Calculated properties

DFT-PBEsol predicts that ordered Cs0.5Rb0.5H in P4/mmm ((110) in-plane biaxial strain of -1.2%) has a unit-cell parameter a of 3.621 Å, a c-axis length of 7.187 Å, a crystallographic density D_x of 3.885 g cm⁻³, an average nearest-neighbor distance of 3.090 Å, a shortest Cs–X distance (X in the first shell) of 3.148 Å and a distance from Cs to its farthest first-shell neighbor of 3.186 Å.

r²SCAN+D3(BJ) gives C6H9FO4 in P2_12_12_1 (under an applied pressure of 2 GPa) (remark: doubtful: two programs disagree under rVV10) a unit-cell parameter a of 7.091 Å and a volume change of -9.670 %. In experiments on C6H9FO4 (P212121), a = 7.357, b = 8.286, c = 11.789 Å (150 K, diffraction, on the paper's own axes).